Computed values

Within HSE06, BeHgZn3Te5(100) surface [Imm2] (d_slab = 6.4 Å) is found to have a calculated smallest direct gap of 1.983 eV.

Cu2CdSiS2Te2(110) surface [Fmm2] (d_slab = 14.4 Å) was studied in PBEsol, where its calculated smallest direct gap equals 0.862 eV.

MgLu2TiO6(010) surface [P21/c] (d_slab = 8.3 Å) was studied in HSE06, where its calculated smallest direct gap equals 4.644 eV.

RbCuCl3(100) surface [I4/mmm] (d_slab = 13.6 Å) was studied in HISS, where its calculated smallest direct gap equals 0.541 eV.

The (100) surface of Cu2InAlS2Se2 [C2] (11.0 Å film) was studied in HSE06, where its calculated smallest direct gap equals 2.132 eV.

Within HISS+SOC, an ultrathin sheet of ordered GaTe0.5S0.5 [P63mc] (number of layers: 2) is found to have a calculated smallest direct gap of 1.196 eV.

Within r2SCAN+rVV10, BaAu2SiSe4 [I222] is found to have a calculated smallest direct gap of 1.498 eV.

Within r2SCAN, K3InBr4(100) surface [I4/mmm] (d_slab = 6.5 Å) is found to have a calculated smallest direct gap of 3.543 eV.

K2S2O5(010) surface [P21/m] (d_slab = 6.1 Å) was studied in HSE06, where its calculated smallest direct gap equals 4.699 eV.

Within r2SCAN, the (100) surface of RbBa2TaO5 [Immm] (6.1 Å film) is found to have a calculated smallest direct gap of 2.486 eV.

Within HSE06, ordered Mg0.5Hg0.5Te(11-20) surface [P3m1] (d_slab = 6.9 Å) is found to have a calculated smallest direct gap of 2.349 eV.

BaPdO3(11-20) surface [P63mc] (d_slab = 11.3 Å) was studied in HISS, where its calculated smallest direct gap equals 3.812 eV.

Within vdW-DF-C09, an ultrathin sheet of Te2Se [R3m] (layer count 1) is found to have a calculated smallest direct gap of 1.078 eV.

Within HSE06, the (10-10) surface of CdO [P63/mmc] (10.0 Å film) is found to have a calculated smallest direct gap of 1.677 eV. Experimentally, CdO (Fm-3m) has a smallest direct gap of 2.22 eV (polycrystal, optical, degenerate n-type, annealed at 800 C, Burstein shifted, photocurrent spectroscopy).

Rb2AgAuH6 [I4/mmm] was studied in WC, where its calculated smallest direct gap equals 2.271 eV.

Within HSE06, the (010) surface of PbSnSSe [P21/m] (6.3 Å film) is found to have a calculated smallest direct gap of 1.412 eV.

Within HSE12, HgSnS [P3m1] is found to have a calculated smallest direct gap of 1.205 eV and a hole mass (harmonic mean over directions) of 0.419 m_e.

Within HSE06, the (101) surface of BaIn2Te4 [P4/nbm] (13.6 Å film) is found to have a calculated smallest direct gap of 1.783 eV.

An ultrathin sheet of HfZrS2Se2 [P21/m] (number of layers: 4) was studied in LDA, where its calculated smallest direct gap equals 0.599 eV.

Within WC, MgPb2SSe2 [Imm2] is found to have a calculated smallest direct gap of 1.011 eV.

Within r2SCAN, CsClF6(11-20) surface [R-3] (d_slab = 7.9 Å) is found to have a calculated smallest direct gap of 3.587 eV.

SrTe(10-10) surface [P63/mmc] (d_slab = 8.0 Å) was studied in GW (G0W0@r2SCAN), where its calculated smallest direct gap equals 4.060 eV. Experiment gives bulk SrTe (Fm-3m) a smallest direct gap of 3.6 eV (optical spectroscopy).

Within GAM, Sr2CN2F2(11-20) surface [P-3m1] (d_slab = 8.0 Å) is found to have a calculated smallest direct gap of 2.691 eV.

Within TM, an ultrathin sheet of Hf3Zr2S9Te [Cm] (number of layers: 2) is found to have a calculated smallest direct gap of 0.262 eV.